Simulation summary

| crystal | symmetry | method | mean atomic volume [Å³/atom] | observed |
|---|---|---|---|---|
| Ba$_{2}$ScNbS$_{6}$ | Fm-3m, no. 225 | MACE-MPA-0 (machine-learned potential) | 24.6 | - |
| 4H diamond (C) | - | PBE | 5.7 | C (Fd-3m): volume = 5.67 Å³/atom (323 K, diffraction) |